{"compound": "(100) ordered Hf₀.₅Ti₀.₅GeSi surface", "space_group": "C2", "system": "6.5 Å slab", "method": "GGA-PBE", "workfunction [eV]": 4.12}
{"compound": "(110) TiTaRu₂ surface", "space_group": "P4/mmm", "system": "4.3 Å slab", "method": "DFT-LDA", "workfunction [eV]": 4.59}
{"compound": "(110) fcc silver surface", "system": "8.6 Å slab", "method": "GGA-PBEsol", "workfunction [eV]": 4.33, "experiment": "work function 4.52 eV (single crystal, (110) face, photoelectric)"}
{"compound": "gallium telluride (GaTe)", "system": "Sb atom occupying a Te lattice site in a sheet, 1-in-18 replacement", "method": "GGA-PBE", "remark": "doubtful", "workfunction [eV]": 5.05}
{"compound": "(11-20) ZrTaCN surface", "space_group": "R3m", "system": "9.6 Å slab", "method": "GGA-PBEsol", "workfunction [eV]": 3.39}
{"compound": "ReCoSi2", "space_group": "P21", "system": "(001) surface, 9.3 Å film", "method": "GGA-PBEsol", "workfunction [eV]": 4.47}
{"compound": "TiMoTe₃Se", "system": "freestanding sheet", "method": "GGA-PBE", "workfunction [eV]": 4.78}
{"compound": "Sn₂WCrS₈", "space_group": "Pmm2", "system": "freestanding sheet, 2L", "method": "rev-vdW-DF2", "remark": "doubtful", "workfunction [eV]": 3.93}
{"compound": "(10-11) hexagonal close-packed yttrium surface", "system": "5.4 Å slab", "method": "vdW-DF-C09", "workfunction [eV]": 2.45, "experiment": "Y (hcp, P63/mmc): work function 3.1 eV (polycrystal)"}
{"compound": "(010) ordered Sb₂Se₀.₅Te₂.₅ surface", "space_group": "C2/m", "system": "6.3 Å slab", "method": "GGA-PBE", "workfunction [eV]": 4.65}
{"compound": "(010) AuCuSn₂ surface", "space_group": "Imm2", "system": "16.0 Å slab", "method": "GGA-PBE", "workfunction [eV]": 4.43}
{"compound": "(0001) tellurium-I surface", "system": "4.0 Å slab", "method": "DFT-LDA", "workfunction [eV]": 4.28, "experiment": "Te (A8, P3121): work function 4.76 eV (photoelectric)"}
{"compound": "(010) V₂HfTa₂C₅ surface", "space_group": "Immm", "system": "4.4 Å slab", "method": "GGA-PBEsol", "workfunction [eV]": 3.44}
{"compound": "(10-10) NiAs-type PtSb surface", "system": "7.3 Å slab", "method": "GGA-PBE", "workfunction [eV]": 4.56}
{"compound": "(001) Fe₂CoO₃ surface", "space_group": "I4/mmm", "system": "6.3 Å slab", "method": "GGA-PBEsol", "workfunction [eV]": 3.78}
{"compound": "(110) B1 indium nitride surface", "system": "10.0 Å slab", "method": "GGA-PBE", "workfunction [eV]": 4.45}
{"compound": "rock-salt HfN", "space_group": "Fm-3m", "system": "(001) surface, 13.6 Å film", "method": "GGA-PBEsol", "workfunction [eV]": 2.41, "experiment": "HfN (Fm-3m): work function 3.7 eV"}
{"compound": "orthorhombic arsenic", "system": "freestanding sheet, 5L", "method": "DFT-LDA", "workfunction [eV]": 4.53, "experiment": "As (R-3m): work function 4.79 eV (photoelectric)"}
{"compound": "Al₂Cd", "system": "thin (100)-oriented layer, slab thickness ca. 9 Å, Miller indices {110} in the underlying cubic lattice, Ge substitution at the outermost Cd positions", "method": "GGA-PBE", "workfunction [eV]": 3.90}
{"compound": "(111) α-aluminum surface", "system": "7.0 Å slab", "method": "r²SCAN", "workfunction [eV]": 3.92, "experiment": "work function 4.26 eV ((111) face)"}
{"compound": "(10-10) Si₂CGe surface", "space_group": "P6₃mc", "system": "11.8 Å slab", "method": "PBE+D3(BJ)", "workfunction [eV]": 5.19}
{"compound": "(110) MoCoSi surface", "space_group": "F-43m", "system": "5.9 Å slab", "method": "GGA-PBE", "workfunction [eV]": 4.70}
{"compound": "(110) L10 CoPt surface", "system": "7.5 Å slab", "method": "GGA-PBE", "workfunction [eV]": 4.90}
{"compound": "(100) CoCu₂ surface", "space_group": "C2/m", "system": "12.2 Å slab", "method": "r²SCAN", "workfunction [eV]": 4.89}